cesium vanadium arsenide (Cs2VAs2) [Ibam] by HSE -> computed smallest direct gap 0.86 eV
Ag3 As1 S4 [Pmn2_1] by HSE -> computed smallest direct gap 1.57 eV
sodium gadolinium manganese oxide (Na3GdMn2O6) [P-1] by r2SCAN+U+rVV10 -> computed smallest direct gap 2.27 eV
layered perovskite Sr2VO4 by HSE -> computed smallest direct gap 1.32 eV, ρ_calc 5.26 g/cm^3 [experiment: Sr2VO4 (I4/mmm): band gap 0.2 eV (film, optical conductivity)]